r2SCAN predicts that SrCdB2O5 (C2/c) has a max. phonon frequency of 1453 cm^-1, a highest Γ-point LO phonon wavenumber of 1441 cm^-1, an average phonon frequency of 498 cm^-1, a Debye characteristic temperature from the first moment of the phonon spectrum of 955 K, a widest phononic band gap of 162 cm^-1 and a zero-point energy correction of 92.6 meV/atom.

r²SCAN+U predicts that cobalt(II) fluoride (Pa-3) has a max. phonon frequency of 499 cm^-1, a highest Γ-point LO phonon wavenumber of 499 cm^-1, an average phonon frequency of 271 cm^-1, a Debye characteristic temperature from the first moment of the phonon spectrum of 521 K, a widest phononic band gap of 22 cm^-1 and a zero-point energy correction of 50.5 meV/atom. As measured, CoF2 (P42/mnm) has a Debye temperature of 428 K (from elastic constants).

r²SCAN+rVV10 gives Bi3Se4Br (C2/m) a max. phonon frequency of 199 cm^-1, a highest Γ-point LO phonon wavenumber of 198 cm^-1, an average phonon frequency of 105 cm^-1, a Debye characteristic temperature from the first moment of the phonon spectrum of 202 K, a widest phononic band gap of 0 cm^-1 and a zero-point energy correction of 19.6 meV/atom.

r²SCAN+U predicts that 8H-Ba2CrTaO6 has a max. phonon frequency of 837 cm^-1, an average phonon frequency of 321 cm^-1, a Debye characteristic temperature from the first moment of the phonon spectrum of 617 K, a widest phononic band gap of 56 cm^-1, a zero-point energy correction of 59.8 meV/atom and a constant-volume specific heat capacity at 298 K of 0.330 J/g·K.